Computed values

With DFT (PBEsol), we obtain for a (110)-oriented slab of HfTiMnRh (approximately 9 Å thick, with Re on the outermost Mn sites) a work function φ of 4.6 eV.
Calculations on the (100) surface plane of UOSe (uranium oxyselenide) [P4/nmm] (thickness t = 3.8 Å) with DFT (PBEsol) yield a largest local spin magnetic moment μ_spin of 1.622 μB.
With DFT-LDA, we obtain for CuAgO₂ [I4₁22] a volume of 12 Å³ per atom. In experiments on CuAgO2 (R-3m), the volume is 12.39 Å³/atom (diffraction).
Calculations on AgBGeO₄ [I4̄] with HLE17 yield an effective mass of electrons of 0.46 m_e.
Calculations on neutral S(Pd) in PdAgS₄ [P2/c] (supercell size: 24 atoms, reference: pure elements) with HSE06 hybrid DFT (remark: doubtful: it includes the strain energy of another functional's geometry) yield a ΔEf of 2.0 eV.
Calculations on C substituting for O (5-fold site) in Ti4O5 [I4/m] (20% C) with DFT (PBEsol) yield a near-Fermi-level density of states (DOS, window half-width ≈ 0.4 eV) of 0.349 states/eV per atom.
With r2SCAN meta-GGA, we obtain for neutral V(Se) in YScAsSe [R3m] (52-atom host supercell) a mean outward relaxation of the nearest neighbours around the defect of 0.030 Å and a largest host-atom relaxation distance of 0.077 Å.
With DSH, we obtain for Pd substituting for Bi (site 2 of 2) in SrBi2O4 [C2/m] (1 in 8) a calculated HOMO-LUMO gap of 3.061 eV, a total spin moment per cell of 1 μB and a largest local spin magnetic moment μ_spin of 0.556 μB.
With DFT (PBEsol), we obtain for P(O) (next to 4 La) in La₆MoO₁₂ [R3̄] (sublattice concentration 1/24) a total spin moment per cell of 1 μB.
With DFT (PBEsol), we obtain for Fe₄Pt₃Ni [C2/m] a unit-cell edge length a of 8.284 Å, a b of 3.723 Å, a lattice parameter c of 7.421 Å and a β (conventional cell) of 116.6 °.
With DFT (PBEsol), we obtain for CsNaCd₂Sb₂(112̄0) [P3̄m1] (thickness t = 4.8 Å) an E_vac − E_CBM of 2.8 eV.
Calculations on neutral Ni(Pd) in SrPdNiSb₂ [P4/nmm] (30-atom host supercell) with r2SCAN meta-GGA yield a near-Fermi-level density of states (DOS, window half-width ≈ 0.4 eV) of 0.534 states/eV per atom.